Simulation summary

Task: estimate the HSE06 hybrid DFT result for BaSrLa2Se6 [Cm].
Answer: calculated minimum direct energy gap 3.168 eV

Q: What does DFT-LDA give for rhombohedral aluminum monotelluride [#160] (at p = 1.5 GPa)?
A: The calculated minimum direct energy gap is 1.596 eV.

Q: What does HSE06 hybrid DFT give for cuprite dicopper oxide (ε_biax = +1.5% in the (111) plane)?
A: The calculated minimum direct energy gap is 2.004 eV.
When unstrained Cu2O (Pn-3m) is measured, the band gap is 2.1 eV (298 K).

Task: estimate the DD-RSH-CAM result for tetragonal ordered RbNaS₀.₅Te₀.₅ [#99].
Answer: calculated minimum direct energy gap 3.571 eV

Q: What does HSE12 give for monoclinic MgAu₂SiSSe₃ [#8]?
A: The calculated minimum direct energy gap is 1.749 eV.

Q: What does ωB97X give for tetragonal barium triselenide [#113]?
A: The calculated minimum direct energy gap is 6.715 eV.
When it is measured, the smallest direct gap is 1.7 eV (powder, optical absorption edge).

Q: What does GGA-PBEsol give for rhombohedral LaZnPO [#166]?
A: The calculated minimum direct energy gap is 1.145 eV.
Experimentally, LaZnPO (P4/nmm) has a band gap of 1.5 eV (approximate).

Task: estimate the DFT-LDA result for rhombohedral yttrium lutetium aluminum oxide (Y₂LuAlO₆) [#148] (in the unit cell of La₂LuAlO₆).
Answer: calculated minimum direct energy gap 3.938 eV